Pt2GeSi [Pmc21], -1% biaxial strain in the (001) plane / PET-OMat-S (machine-learned potential) / volume per atom: 16.0 Å3/atom
B2 SiRu, lattice fixed to that of AlRu / PBE / mean NN distance: 2.601 Å / avg. NN distance at the Si site (8 neighbors): 2.601 Å
tetragonal zircon BiVO4 [I41/amd] / PBE / a-axis length: 7.394 Å / lattice constant c: 6.477 Å / crystal density: 6.076 g/cm³ / mean NN distance: 1.844 Å / distance from bismuth to the closest atom in its first coordination shell: 2.418 Å / maximum first-shell Bi–neighbour separation r_max: 2.522 Å; vs experiment: a = 7.307, c = 6.466 Å, density 6.25 g/cm³ (dreyerite, X-ray)
monoclinic ordered Si2.5Ge0.5C2 [Cm] / PET-OMat-S (machine-learned potential) / volume per atom: 12.5 Å3/atom